{"compound": "tetragonal Mn2Na3RbF12", "space_group": "P-4m2", "method": "PBE+U", "ΔH_f [eV per atom]": -2.79}
{"compound": "Au", "space_group": "Fm-3m", "method": "PBEsol", "V/N [Å3/atom]": 17.0, "experiment": "volume = 16.88 Å³/atom (293 K, diffraction)"}
{"compound": "rhombohedral ordered Si3.5Ge1.5C2", "space_group": "R3m", "system": "(0001) plane strained biaxially by -2.25%, remaining dimensions unchanged", "method": "PBE", "mean NN distance [Å]": 1.993, "minimum first-shell coordination distance d_min of Ge [Å]": 2.301, "longest Ge bond length in the first coordination shell [Å]": 2.392}
{"compound": "trigonal LuF3", "space_group": "P-3m1", "system": "shear strain of +4.5% between the [1-100] and [11-20] directions", "method": "PET-MAD-S 1.6 (machine-learned potential)", "strain energy [meV/atom]": 4.880, "shear stress component [GPa]": 2.571}
{"compound": "MoTe2", "system": "sheet", "method": "HSE06", "conduction band minimum below the vacuum level [eV]": 3.46}
{"compound": "Si3N4", "space_group": "Fd-3m", "system": "on the lattice of Ge3N4", "method": "HSE06@PBE", "calculated E_gap [eV]": 3.94, "experiment": "unstrained Si3N4 (amorphous): band gap = 5.0 eV (stoichiometric)"}
{"compound": "La4NiGa12", "space_group": "Im-3m", "method": "PBE", "length of lattice vector a [Å]": 8.911}
{"compound": "tetragonal HgK2O2", "space_group": "I4/mmm", "system": "[110] axis strained by +1%, remaining dimensions unchanged", "method": "PBE+SOC", "calculated E_gap [eV]": 1.99}